DFT results

C6Cr23 (space group Fm-3m) by revTPSS => volume 9.9 Å³/atom; vs experimental value: volume = 10.41 Å³/atom (diffraction)
La2S5Zr (space group Pnma) by revPBE => lattice constant a 11.745 Å, lattice constant b 8.231 Å, lattice constant c 7.516 Å; vs experimental value: a = 11.478, b = 8.201, c = 7.38 Å (100 K, diffraction, on the paper's own axes)
chalcopyrite As2CdSi, geometry optimized with r2SCAN by HSE06 => calculated band gap 1.42 eV; vs experimental value: band gap = 1.6 eV (chalcopyrite, 298 K)
layered perovskite La2O7Ti2 (space group P2_1) by RPBE => formation energy -3.16 eV/atom
perovskite NdO3Sc by AM05 => lattice constant a 5.771 Å, lattice constant b 7.986 Å, lattice constant c 5.548 Å; vs experimental value: a = 5.776, b = 8.003, c = 5.576 Å (orthorhombic perovskite, Pnma setting, powder X-ray diffraction, on the paper's own axes)
BrCsI2Pb (space group Pnma) by HSE06 => formation energy -1.23 eV/atom
312 MAX phase C2GeTi3 by OFR2 => net magnetic moment 0.00 μB/atom
α-O8W2Zr by MS2 => lattice constant a 9.214 Å; vs experimental value: a = 9.155 Å (302 K, diffraction)
matlockite-type BaClF (space group P4/nmm) by rVV10 => isotropic shear modulus 20.6 GPa, isotropic Young's modulus 54.1 GPa, isotropic Poisson's ratio 0.315, elastic constant C11 77.8 GPa, elastic constant C12 28.6 GPa, elastic constant C13 39.3 GPa; vs experimental value: C11 = 71.9 GPa (sound velocities), C12 = 28.2 GPa (sound velocities), C13 = 31.9 GPa (sound velocities)
EuO (space group Fm-3m) by r2SCAN => elastic constant C33 217 GPa, elastic constant C44 55.5 GPa, elastic constant C66 55.5 GPa; vs experimental value: C44 = 54 GPa (ultrasonic velocity)
eta-AuSn4 (space group Ccce) by PBE+D3 => lattice constant a 6.581 Å, lattice constant b 11.691 Å, lattice constant c 6.534 Å; vs experimental value: a = 6.516 Å (298 K, Bond X-ray diffractometry, on the paper's own axes)
AsCs3 (space group P6_3cm), structure relaxed with r2SCAN+rVV10 by r2SCAN+rVV10 with independent particles and HSE06's gap, where absorption reaches 1 per μm => calculated optical gap 1.24 eV
CsCl-type TmAu (space group Pm-3m) by BEEF-vdW => volume 22.8 Å³/atom; vs experimental value: volume = 21.80 Å³/atom (diffraction)
hexagonal La2O3 (space group P-3m1) by SCAN => elastic constant C33 135 GPa, elastic constant C44 63.4 GPa, elastic constant C66 44.0 GPa
alpha-Fe2O3 by r2SCAN+D3 => isotropic shear modulus 88.6 GPa, isotropic Young's modulus 233 GPa, isotropic Poisson's ratio 0.318, elastic constant C11 354 GPa, elastic constant C12 169 GPa, elastic constant C13 142 GPa; vs experimental value: shear modulus = 92.8 GPa (hematite, isotropic mean value for mineral), Young's modulus = 200 GPa (hematite, approximate), Poisson's ratio = 0.308 (hematite, polycrystal, 298 K, ultrasonic interferometry), C11 = 355.9 GPa (single crystal, 298 K, ultrasonic)
pyrochlore Y2Ti2O7 (space group Fd-3m), on the r2SCAN structure by HISS => calculated band gap 5.30 eV
PRbSe6 (space group Pca2_1) by B3LYP (remark: it relaxed far from the starting structure) => calculated band gap 2.95 eV
c-Zr3N4 (space group I-43d) by r2SCAN-L => lattice constant a 6.775 Å; vs experimental value: a = 6.74 Å (cubic (c-Zr3N4))
TmZn (space group Pm-3m) by revPBE+D3 => formation energy -0.33 eV/atom
9R-BaO3Ru (space group R-3m) by HSE06+D3 => formation energy -1.94 eV/atom
Heusler GaNi2Ti (space group Fm-3m) by MS2 => net magnetic moment 0.00 μB/atom
orthorhombic Br3CsPb by revPBE => volume 44.5 Å³/atom; vs experimental value: volume = 39.83 Å³/atom (diffraction)
O21Pb4Se6V2 (space group Fdd2), geometry optimized with r2SCAN by PBE0 => calculated least direct gap 4.36 eV
F4MgSr (space group P2_1) by rev-vdW-DF2 => lattice constant a 7.525 Å, lattice constant b 16.983 Å, lattice constant c 7.828 Å, cell angle β 104.95 degrees
IIn (space group Cmcm) by PBEsol => lattice constant a 4.740 Å, lattice constant b 12.458 Å, lattice constant c 4.689 Å; vs experimental value: a = 4.75, b = 12.76, c = 4.91 Å (diffraction, on the paper's own axes)
C54 Si2Ti by revPBE+D3 => lattice constant a 4.687 Å, lattice constant b 8.037 Å, lattice constant c 8.409 Å; vs experimental value: a = 4.8, b = 8.27, c = 8.55 Å (quoted from Rosenkranz and Frommeyer, on the paper's own axes)
Heusler HfRu2Sn (space group Fm-3m) by B3LYP => volume 16.9 Å³/atom
CdI2-type GeI2 by B3LYP (remark: it relaxed far from the starting structure) => calculated band gap 3.22 eV; vs experimental value: band gap = 2.59 eV (optical measurement)
Cu6Sn5 (space group C2/c) by r2SCAN0 => bulk modulus 95 GPa; vs experimental value: bulk modulus = 84.4 GPa (ultrasonic pulse-echo)
A15 Ti3Ir (space group Pm-3n) by RPBE => lattice constant a 5.053 Å; vs experimental value: a = 5.012 Å (experimental value quoted from ICSD 641115)
BrFeO5Te2 (space group P2_1/c) by r2SCANh => calculated band gap 2.61 eV
NiSi3Y (space group Cmmm) by r2SCAN+rVV10 => lattice constant a 3.914 Å, lattice constant b 20.907 Å, lattice constant c 3.945 Å; vs experimental value: a = 3.93, b = 21.021, c = 3.96 Å (single crystal, single-crystal X-ray diffraction, on the paper's own axes)